| crystal | space group | system | measured | functional | remark | maximum zone-center phonon frequency (no LO-TO splitting) [cm-1] |
|---|---|---|---|---|---|---|
| Ag4 Mg1 Sn1 | F-43m | constrained to the MgCu4Sn lattice | - | HSE | without LO-TO splitting | 443 |
| magnesium germanium nitride | I-42d | - | - | PET-OMat-S (machine-learned potential) | without LO-TO splitting | 709 |
| Ag1 Pd2 V1 | P4/mmm | - | - | GGA-PBEsol | without LO-TO splitting | 276 |
| CdMg4S2Se3 | Imm2 | - | - | PET-MAD-S 1.6 (machine-learned potential) | without LO-TO splitting | 364 |
| wurtzite cadmium telluride | - | uniaxial [0001] strain of +1% | unstrained CdTe (F-43m): highest zone-centre phonon 141 cm⁻¹ (Raman scattering) | r²SCAN | without LO-TO splitting | 139 |
| Ag1 In1 P2 S1 Se5 | P1 | - | - | HSE06+D3 | without LO-TO splitting | 555 |
| VWIrNi | Pmmm | - | - | HSE | without LO-TO splitting | 277 |
| Heusler Co2FeSi | - | - | - | LDA | without LO-TO splitting | 338 |
| Al1 Si1 Ti2 | P4/mmm | - | - | r²SCAN | without LO-TO splitting | 361 |
| S2 Se4 Zr3 | R3 | at a pressure of 1.5 GPa | - | r2SCAN+D3(BJ) | without LO-TO splitting | 312 |
| anhydrite (calcium sulfate) | Cmcm | - | highest zone-centre phonon 1160 cm⁻¹ (Raman) | GGA-PBEsol | without LO-TO splitting | 1126 |
| Cu2 Hg1 Se2 Te2 Zr1 | Fmm2 | - | - | PET-OMAD-S (machine-learned potential) | without LO-TO splitting | 258 |
| In4P3Sb | Amm2 | - | - | PET-OMat-S+D3(BJ) (machine-learned potential) | without LO-TO splitting | 302 |
| Ba3 O9 Sn1 Zr2 | P-3m1 | - | - | PET-OMAD-S (machine-learned potential) | without LO-TO splitting | 760 |
| Al2 Ca2 Se5 | P-3m1 | - | - | SevenNet-l3i5+D3(BJ) (machine-learned potential) | without LO-TO splitting | 479 |
| Al2 In2 N7 Sc3 | R-3m | -1% (0001) biaxial strain | - | r²SCAN | without LO-TO splitting | 728 |
| germanium | - | at a pressure of 3 GPa | Ge (diamond cubic, Fd-3m) at ambient pressure: highest zone-centre phonon 300.5 cm⁻¹ (300 K, micro-Raman spectroscopy) | r²SCAN | without LO-TO splitting | 308 |
| Cd1 Ge2 Sb4 Zn1 | I-4 | - | - | SevenNet-l3i5 (machine-learned potential) | without LO-TO splitting | 187 |
| Ge2 Hf1 O8 Zr1 | Cm | constrained to the HfTiGe2O8 lattice | - | HSE | without LO-TO splitting | 861 |
| Hf1 Mo1 O6 Ta2 | R3 | - | - | r²SCAN | without LO-TO splitting | 611 |
| Bi4Se3 | R-3m | on the lattice of Sb4Se3 | - | rVV10 | without LO-TO splitting | 170 |
| H1 I2 K1 | I4/mcm | +1.5% (001) biaxial strain | - | r²SCAN | without LO-TO splitting | 731 |
| Al1 Ta1 Zr1 | Imma | - | - | HSE | without LO-TO splitting | 414 |
| Fe1 Nb1 V1 | Imma | (010)-plane biaxial strain: +2.4%, cell clamped out of plane | - | r²SCAN | doubtful; without LO-TO splitting | 368 |